Calculations on MnRhTe4 [P2/c] with r2SCAN yield a volume of 25.6 Å³/atom.

With r2SCAN, we obtain for NaPd2PtGeSi [Imm2] a volume of 17.0 Å³/atom.

With a Pourbaix diagram (r2SCAN, with tabulated energies of ions and oxides), we obtain for HfAl2 [Fd-3m, No. 227] (pH: 7) a driving force to decompose in water at pH 7 and 1.23 V of 8.75 eV per atom, a share of its atoms other than O and H that dissolve or leave as gas at pH 7 and 1.23 V of 0.00 % and a volume of the solids with oxygen that it turns into at pH 7 and 1.23 V, over its own of 2.5.

With r2SCAN0, we obtain for Ba7Ca8SnO16 [Pmn21, No. 31] an energy of formation of -2.79 eV/atom.